DFT results

formula, symmetry, case, method, volume [Å³ per atom], experiment
orthorhombic copper germanium selenide, -, +1% biaxial strain in the (001) plane, DFT (PBEsol), 21.2, "unstrained Cu2GeSe3 (Cc): volume = 21.48 Å³/atom (293 K, diffraction)"
rock-salt AgBr, Fm-3m, started as P21/m, vdW-DF-C09, 22.9, volume = 24.04 Å³/atom (diffraction)
AlGaNP, No. 6, -, DFT (PBE), 15.7, -
AgGdS2, No. 160, -, MACE-MPA-0 (machine-learned potential), 26.6, AgGdS2 (P21): volume = 22.65 Å³/atom (diffraction)
Al2NP, No. 156, +1% biaxial strain in the (0001) plane, SevenNet-l3i5 (machine-learned potential), 14.9, -
MgO3Zn2, No. 156, -, SevenNet-l3i5 (machine-learned potential), 12.4, -
NaMoS3, Pm-3m, -, DFT (PBE), 21.3, -
MgZnO2, Pmn21, -, DFT-LDA, 11.6, -
Au5CoGd3, No. 148, -, PBE+U, 21.6, -
MoN5W4, No. 187, +0.5% uniaxial strain along [0001], MACE-MPA-0 (machine-learned potential), 9.9, -
Mo2S3Se, No. 156, +3% biaxial strain in the (0001) plane, PBE+D3(BJ), 18.7, -
InAlO3, C2/m, -, DFT (PBE), 11.3, -